Calculated properties

Compound & Space group & Case & Functional & Result & measured \\
\hline
Fe2HfTiO6 & R3 & at 4.5 GPa & PBE+U & magnetization M 0.8 μB/atom & - \\
Cr2Te3 & R-3 & +2.4% uniaxial strain along [0001] & DFT-LDA & V/N 22 A^3/atom & unstrained Cr2Te3 (P-31c): volume = 24.27 Å³/atom (diffraction) \\